Calculated properties

Crystal  Symmetry  System  Theory  Remark  Result  lab value
Cr₄N  P-43m, No. 215  -  PET-OMat-S (machine-learned potential)  -  atomic volume 11 Å³ per atom  -
β-Ge₃N₄  -  -1.2% biaxial strain in the (0001) plane  HSE06  -  calculated Eg (direct) 3.749 eV  -
LaRuSi  P4/nmm, No. 129  -4.5% biaxial strain in the (001) plane  PBEsol  without LO-TO splitting  maximum zone-center phonon frequency (no LO-TO splitting) 387 cm-1  -
ZrWMo₂N₄  P2/m, No. 10  -1.5% uniaxial strain along [010]  PET-MAD-S 1.6 (machine-learned potential)  -  atomic volume 10 Å³ per atom  -
Cs2AgFeCl6  P4/mmm  -  PBEsol  -  volumetric mass density 4.097 g/cm³; avg. NN distance rNN 2.644 angstrom; unit-cell edge length a 4.983 angstrom; c 10.48 angstrom; mean bond length between the Fe site and its 6 nearest neighbours 2.429 angstrom  -
HfNi₂Si₂  I4/mmm, No. 139  +1.6% biaxial strain in the (001) plane, other dimensions held  PBEsol  -  near-Fermi-level density of states (DOS, window half-width ≈ 0.2 eV) 0.527 states/eV per atom  -
ordered Hf₀.₂Ti₀.₈N  I4/m, No. 87  +3% uniaxial strain along [001], other dimensions held  PBE  -  near-Fermi-level density of states (DOS, window half-width ≈ 0.2 eV) 0.449 states/eV per atom; E_strain 14.12 meV atom⁻¹; uniaxial stress (+ tensile, − compressive) 14.57 GPa  -
EuTiO3  I4/mcm  +2.4% biaxial strain in the (001) plane  r2SCAN  -  magnetic moment 1.4 μ_B/atom  unstrained EuTiO3 (perovskite, slightly tetragonal at low temperature, I4/mcm): saturation moment per atom = 1.346 μB (powder, SQUID magnetometry)
PdNi3Ge2Si2  Pm  +1% biaxial strain in the (001) plane  PBE  -  atomic volume 14 Å³ per atom  -
InGaAs2  P3m1  -  PBE  -  atomic volume 27 Å³ per atom  -
ScTaO₄  P-4m2, No. 115  at 7.5 GPa  LDA  -  atomic volume 10 Å³ per atom  -
WNi₂Al  Fm-3m, No. 225  -  PBEsol  -  volumetric mass density 10.89 g/cm³; avg. NN distance rNN 2.533 angstrom; unit-cell edge length a 5.849 angstrom; mean bond length between the W site and its 8 nearest neighbours 2.533 angstrom  -
B2 NiSi  Pm-3m, No. 221  -  PBEsol  -  formation energy from the elements -0.4 eV per atom  NiSi (Pnma): formation enthalpy = -85.3 kJ/mol (298 K)
ordered Hf₀.₅Zr₀.₅O₂  Pc, No. 7  -0.5% uniaxial strain along [100]  MACE-MPA-0+D3(BJ) (machine-learned potential)  -  atomic volume 12 Å³ per atom  -
Ge2As2Te5  P-3m1  -3% biaxial strain in the (0001) plane  rev-vdW-DF2  -  E_strain 14.45 meV atom⁻¹; mean in-plane stress σ∥ (positive = tensile) -2.902 GPa  -
Mn₃Co₂Ni₇  P2/m, No. 10  -0.8% biaxial strain in the (001) plane  PBEsol  -  d_max from Mn to its first coordination shell 2.510 angstrom; out-of-plane strain ε⊥ for the (001) orientation 0.535 %  -
ilmenite-type LiNbO₃  -  -1.5% biaxial strain in the (0001) plane  PET-OMAD-S (machine-learned potential)  -  E_strain 4.734 meV atom⁻¹; mean in-plane stress σ∥ (positive = tensile) -4.620 GPa  -
CuGaSSe  Cc  +2.4% biaxial strain in the (100) plane, other dimensions held  AM05+U  -  electron band mass 0.12 m_e  -
Sc2In2GaN5  Imm2  -  PBEsol  -  formation energy from the elements -0.7 eV per atom  -
MoCo₃  Pm-3m, No. 221  on the lattice of TaCo3  rSCAN  -  magnetic moment 0.3 μ_B/atom  -
TiNbCo₄  F-43m, No. 216  -  PBEsol  -  formation energy from the elements -0.2 eV per atom  -
CoAgCu₂Al₆  P3m1, No. 156  -0.8% uniaxial strain along [0001]  PBEsol  -  mean transverse strain ε_trans 0.138 %  -
CoTi  Pm-3m, No. 221  -  PBEsol  -  near-Fermi-level density of states (DOS, window half-width ≈ 0.2 eV) 1.115 states/eV per atom; mean Fermi velocity ⟨vF⟩ 3.264 10⁵ m/s; spin polarisation in the vicinity of the Fermi level 10.46 %; max. atomic spin moment ms 0.673 Bohr magnetons  -
B32 LiIn  -  -  rSCAN  -  calculated bandgap 0.0 eV  -